InGaO3 [R3c], (11-20)-plane biaxial strain: +3%, cell clamped out of plane; DFT (PBE); mean nearest-neighbor separation 2.013 angstrom; minimum first-shell coordination distance d_min of O 1.962 angstrom; largest O–ligand distance in the first coordination shell 2.294 angstrom
InCu7O4 [C2/m], biaxial ε∥ = +1.2%, (001) plane; DFT (PBE); volume per atom 14.9 Å^3/atom
NaS [F-43m]; PET-OMAD-S (machine-learned potential); E_form -0.02 eV/atom; vs measured: Na2S2 (P-62m): formation enthalpy -94.9 kcal/mol, or -1.03 eV/atom (298 K)
CsAu [Pm-3m], -2.25% axial strain in the [111] direction; DFT-LDA; volume per atom 32.9 Å^3/atom; vs measured: unstrained CsAu (Pm-3m): volume 38.71 Å³/atom (diffraction)